formula & symmetry & case & lab value & functional & remark & result \\
\hline
SnSi$_5$C$_6$ & P3m1, trigonal & - & - & PET-OMAD-S+D3(BJ) (machine-learned potential) & without LO-TO splitting & ω$_{max}$(Γ) 921 cm^-1 \\
ZrPbO$_3$ & Amm2, orthorhombic & - & - & HSEsol & - & calculated band gap 3.58 eV \\
fcc Ni & - & (111)-layered antiferromagnetic order & - & optB88-vdW & doubtful: it includes the strain energy of another functional's geometry & total energy relative to the FM-initialised calculation 50.98 meV per Ni atom \\
ordered GeZr$_{0.5}$Hf$_{0.5}$O$_3$ & Pmm2, orthorhombic & - & - & DFT (PBE) & doubtful: it includes the strain energy of another functional's geometry & formation enthalpy -2.30 eV per atom \\
ZnCd$_2$Te$_3$ & I$\bar{4}$m2, tetragonal & - & - & DFT (PBE) & - & volume 33.9 A^3/atom \\
zinc-blende GaN & F$\bar{4}$3m, cubic & ε_[111] = +3%, uniaxial & - & PET-MAD-S 1.6 (machine-learned potential) & - & elastic strain energy 11.61 meV atom⁻¹; uniaxial stress (+ tensile, − compressive) 10.82 GPa \\
Hf$_3$CN$_2$ & P2$_1$/m, monoclinic & -1% (001) biaxial strain & - & PET-OMAD-S (machine-learned potential) & - & volume 11.5 A^3/atom \\
Ta$_2$VN$_3$ & P$\bar{6}$m2, hexagonal & - & - & DFT (PBE) & - & formation enthalpy -1.31 eV per atom \\
trigonal WVS3Se & P3m1 & ε_biax = -0.8% in the (0001) plane & - & PBE+D3(BJ) & - & volume 17.4 A^3/atom \\
ordered ZnS$_{0.5}$Te$_{0.5}$ & R3m, rhombohedral & +1.6% (0001) biaxial strain & - & DFT (PBEsol) & - & hole conductivity effective mass (directional harmonic mean) 0.192 m_0; elastic strain energy 3.997 meV atom⁻¹; mean in-plane stress (negative in compression) 1.804 GPa \\
ZrO$_2$ & P4$_2$/nmc, tetragonal & +1.5% (110) biaxial strain & - & PET-OMAD-S (machine-learned potential) & - & elastic strain energy 5.931 meV atom⁻¹; mean in-plane stress (negative in compression) 5.470 GPa \\
BiHgCa & P$\bar{6}$2m, hexagonal & - & - & MACE-MPA-0 (machine-learned potential) & without LO-TO splitting & ω$_{max}$(Γ) 129 cm^-1 \\
CsLaNb2O7 & P4/mmm & +0.75% uniaxial strain along [001] & - & DFT (PBEsol) & - & mean strain normal to the load axis -0.133 % \\
BaNi2As2 & C2/m & - & - & RPBE & - & formation enthalpy -0.65 eV per atom \\
orthorhombic SiSe2 & Ibam & - & - & DFT-LDA & doubtful: it relaxed to a cell whose proportions differ from the given one's by over 8% & electron effective mass 0.49 m_0 \\
ordered Ge$_{0.5}$Si$_{0.5}$N & R3m, rhombohedral & +1% (0001) biaxial strain & - & PBE+D3(BJ) & - & a-axis lattice constant 2.974 Å; c lattice constant 21.01 Å; ρ 3.984 g cm⁻³; nearest-neighbor distance averaged over all atoms 1.827 Å; distance from germanium to the closest atom in its first coordination shell 2.021 Å; largest Ge–ligand distance in the first coordination shell 2.021 Å \\
CdAgMg$_2$ & Fm$\bar{3}$m, cubic & P = 8 GPa & - & DFT (PBEsol) & - & average DOS within approximately ±0.2 eV of the Fermi level 0.247 states/eV per atom; Fermi-surface average of v$_F$ 13.22 10⁵ m/s \\
Al$_2$CuPtNi$_2$ & P$\bar{4}$m2, tetragonal & P = 10 GPa & - & DFT (PBEsol) & - & a-axis lattice constant 3.997 Å; c lattice constant 5.283 Å; ρ 8.462 g cm⁻³; nearest-neighbor distance averaged over all atoms 2.357 Å; distance from platinum to the closest atom in its first coordination shell 2.430 Å; largest Pt–ligand distance in the first coordination shell 2.641 Å \\
BaSrNb2O6 & P4/mmm & at 10 GPa & - & CHGNet 0.3.0 (machine-learned potential) & - & volume 13.3 A^3/atom \\
GaIn$_5$Se$_5$S & P3m1, trigonal & +3% [1$\bar{1}$00] uniaxial strain, lateral dimensions fixed & - & PBEsol+D3 & - & elastic strain energy 4.890 meV atom⁻¹; uniaxial stress (+ tensile, − compressive) 2.172 GPa \\
ferrite (Fe) & - & - & saturation moment per atom 2.22 μB (ground state) & PW91 & - & net magnetic moment μ 2.17 μ_B/atom \\
Sn$_2$In$_2$AuSb & R3m, rhombohedral & -1.2% (0001) biaxial strain & - & PET-MAD-S 1.6 (machine-learned potential) & - & volume 27.2 A^3/atom \\
CdMgPI & P3m1, trigonal & (0001) plane strained biaxially by +1%, remaining dimensions unchanged & - & r²SCAN+D3(BJ) & - & elastic strain energy 2.004 meV atom⁻¹; mean in-plane stress (negative in compression) 1.051 GPa \\
GeSi3 & P-4m2 & -1.5% biaxial strain in the (100) plane & Si0.75Ge0.25 (diamond-type random alloy, Fd-3m): highest zone-centre phonon 502 cm⁻¹ (film, 300 K, Raman scattering) & GFN1-xTB (tight binding) & without LO-TO splitting & ω$_{max}$(Γ) 459 cm^-1 \\